First-principles data

Q: What does optB88-vdW give for TaPt2S4Se2 (P-3m1) (fixed TaSn2S4Se2 cell)?
A: The density of states within about 0.2 eV of the Fermi level is 0.305 states/eV per atom.

Task: estimate the revTPSS result for orthorhombic IrSi.
Answer: density of states within about 0.4 eV of the Fermi level 0.351 states/eV per atom

Q: What does GFN1-xTB (tight binding) give for h-BN (-3% strain along the [11-20] axis, no transverse cell relaxation)?
A: The energy relative to the unstrained cell is 23.04 meV/atom and the uniaxial stress, positive in tension is -27.54 GPa.

Task: estimate the r2SCAN meta-GGA result for B2 LuHg.
Answer: volume 23.8 Å³/atom
Experiment gives it a volume of 23.46 Å³/atom (diffraction).

Q: What does PBE0@PBE give for Sn2Ge3SiN8 (Pm) (+2% biaxial strain in the (001) plane, other dimensions held)?
A: The computed band gap is 2.87 eV.

Q: What does MACE-MPA-0+D3(BJ) (machine-learned potential) give for the hafnium titanium vanadium oxide Hf2TiVO8 (Cm) (ε_biax = +2.4% in the (001) plane)?
A: The volume is 13.8 Å³/atom.

Q: What does HSE06@PBE give for ordered W0.25Mo0.75S2 (P-6m2) (ε_biax = -1% in the (0001) plane)?
A: The computed smallest direct gap is 2.399 eV.

Q: What does Stillinger-Weber (force field) give for Zn2SSe (P3m1) (-1.2% biaxial strain in the (0001) plane)?
A: The volume is 21.0 Å³/atom.

Task: estimate the PBE+D3 result for ordered In0.4Ga0.6P0.2As0.8 (R3m).
Answer: lowest optical phonon at the zone centre (negative if imaginary) 37.71 cm⁻¹

Q: What does GFN1-xTB (tight binding) give for AlB3N4 (Imm2) (under 3 GPa)?
A: The volume is 9.7 Å³/atom.

Q: What does GGA-PBE give for L12 Fe3Ga?
A: The computed band gap is 0.00 eV.

Task: estimate the PET-OMat-S (machine-learned potential) result for the manganese iron phosphide MnFeP (P4/nmm).
Answer: bulk modulus 157 GPa

Q: What does GGA-PBE give for Nb5MoC3N3 (P3m1) (ε_biax = +0.75% in the (0001) plane)?
A: The computed band gap is 0.00 eV.

Q: What does revPBE give for W4Se7Te (P3m1)?
A: The computed smallest direct gap is 1.187 eV.

Q: What does GGA-PBE give for ordered BaTe0.25Se0.75 (Pm-3m)?
A: The computed smallest direct gap is 1.891 eV.

Q: What does vdW-DF-cx give for a sheet of TiSe2?
A: The density of states within about 0.2 eV of the Fermi level is 0.255 states/eV per atom.